DFT-LDA gives Pb₂FeCoO₆ (Fm3̄m) (at 12 GPa) a net spin moment of 0.39 μ_B/atom.

GGA-PBEsol gives a 2D sheet of manganese(II) bromide (MnBr₂) (+1.5% biaxial strain in its plane) a net spin moment of 1.67 μ_B/atom.

GGA-PBEsol predicts that VZr₂S₃Se₃ (P3m1) has a net spin moment of 0.11 μ_B/atom.

TPSS gives Mn₃SeO₆ (R3̄) a net spin moment of 1.30 μ_B/atom.

GGA-PBEsol predicts that CaMnPBr (P4/mmm) (remark: not the ground state) has a net spin moment of 1.21 μ_B/atom.

GGA-PBEsol gives LiNiP₂O₇ (C2) (-0.8% biaxial strain in the (100) plane) a net spin moment of 0.09 μ_B/atom.

WC predicts that Eu₃PBi (P6̄m2) has a net spin moment of 4.20 μ_B/atom.

r²SCAN gives TaCr₂CN₂ (Amm2) a net spin moment of 0.15 μ_B/atom.

GGA-PBE predicts that Nb3Mo3CoAg (R3) (-0.75% biaxial strain in the (0001) plane) has a net spin moment of 0.17 μ_B/atom.

GGA-PBE predicts that Co₃Ag₂Cu (P3m1) (-0.8% biaxial strain in the (0001) plane) has a net spin moment of 0.81 μ_B/atom.

GGA-PBEsol gives LuMnCo (Imma) (on the lattice of ScMnCo) a net spin moment of 0.38 μ_B/atom.

GGA-PBEsol gives TiNbCo₆ (P6̄m2) (remark: doubtful) a net spin moment of 0.55 μ_B/atom.

GGA-PBEsol gives CuCrTiSe₄ (Ima2) a net spin moment of 0.42 μ_B/atom.

GGA-PBE predicts that TiPbCSn (P3m1) has a net spin moment of 0.29 μ_B/atom.

GGA-PBE gives MnRh₂O₄ (Fd3̄m) (+6.75% shear strain between [001] and [110]) a net spin moment of 0.00 μ_B/atom.

PBE+U gives NaBaV₂O₆ (P4/mmm) a net spin moment of 0.10 μ_B/atom.

SCAN predicts that FeCoGa2 (P4/mmm) (on the lattice of FePtGa2) has a net spin moment of 0.83 μ_B/atom.

AM05 gives Fe₃Co₂Ni (P4/mmm) (-3.6% biaxial strain in the (001) plane) a net spin moment of 2.03 μ_B/atom.

GGA-PBE predicts that VMnAlC (P3m1) (P3m1 order with 33% unlike pairs) has a net spin moment of 0.37 μ_B/atom.

DFT-LDA predicts that Fe2CoNi (P4/mmm) has a net spin moment of 1.99 μ_B/atom.

DFT-LDA gives La₂Mn₂O₃Se₂ (I4/mmm) a net spin moment of 0.00 μ_B/atom.

PBE+U predicts that Gd₃CuGeS₇ (P6₃) has a net spin moment of 1.75 μ_B/atom.

PBE+U predicts that MgCo₃V₄O₁₂ (C2/m) has a net spin moment of 0.15 μ_B/atom.

r²SCAN predicts that Fe₆CoPt (P4/mmm) (-3% uniaxial strain along [110]) has a net spin moment of 2.48 μ_B/atom.

PBE+U gives PrPd₂Sb₂ (I4/mmm) (on the lattice of PrNi2Sb2) a net spin moment of 0.49 μ_B/atom.

DFT-LDA predicts that MgEu (Pm3̄m) has a net spin moment of 3.62 μ_B/atom.

r2SCAN+rVV10 gives FeBi (Cmcm) (remark: not the ground state) a net spin moment of 0.00 μ_B/atom.

DFT-LDA gives FeNiB₂ (Amm2) a net spin moment of 0.11 μ_B/atom.

GGA-PBE gives NdAuAl₄Ge₂ (R3̄m) a net spin moment of 0.44 μ_B/atom. Experimentally, it has a saturation moment per atom of 0.1762 μB (single crystal, in a saturating field, along c, 1.8 K, magnetisation at 7 T).

LAK gives CoNiCuAl (I4̄m2) a net spin moment of 0.50 μ_B/atom.

r²SCAN gives Ni₉Cu₃O₁₆ (P4̄m2) a net spin moment of 0.11 μ_B/atom.

AM05 predicts that MnFe2Co4Ni5 (Pmmm) (at 8 GPa) has a net spin moment of 1.27 μ_B/atom.